1. MgLi2TiSe4 (I-4, no. 82): PET-MAD-S 1.6 (machine-learned potential) volume 25 Å³ per atom
2. InAlTe3 (Cmc2_1, no. 36): rVV10 volume 34 Å³ per atom
3. NBrCl (P-1, no. 2): rVV10 volume 26 Å³ per atom
4. Cr3Si-type Nb3Rh: DFT (PBEsol) volume 17 Å³ per atom [measured: volume 16.73 Å³/atom (diffraction)]
5. AgGaSe2 (P-4m2, no. 115): DFT (PBEsol) volume 24 Å³ per atom [measured: AgGaSe2 (I-42d): volume 24.42 Å³/atom (diffraction)]
6. KTlS (P2_1/m, no. 11): PET-OMat-S+D3(BJ) (machine-learned potential) volume 31 Å³ per atom
7. Pb5Se4Te (R-3m), +1% biaxial strain in the (0001) plane: DFT (PBEsol) volume 30 Å³ per atom
8. NbVF6 (I4/mmm, no. 139), (001)-plane biaxial strain: +1.5%: MACE-MPA-0 (machine-learned potential) volume 18 Å³ per atom
9. HgBe5S3Se3 (P3m1): DFT (PBEsol) volume 17 Å³ per atom
10. Ca2ZnH3O3F3 (Cm, no. 8): r2SCAN meta-GGA volume 12 Å³ per atom
11. ThCr2Si2-type GdIr2Si2, (001)-plane biaxial strain: -2%: DFT (PBEsol) volume 16 Å³ per atom
12. RbF2 (I4/mmm, no. 139), +2% [100] uniaxial strain: r2SCAN+D4 volume 19 Å³ per atom
13. BaIr2Cu (Cm): HSE06 hybrid DFT volume 23 Å³ per atom
14. MoPd3 (I4/mmm): r2SCAN meta-GGA volume 15 Å³ per atom
15. Hf2RhZn (P4/mmm, no. 123): r2SCAN meta-GGA volume 17 Å³ per atom
16. In2SbBi (P-4m2, no. 115): r2SCAN meta-GGA volume 37 Å³ per atom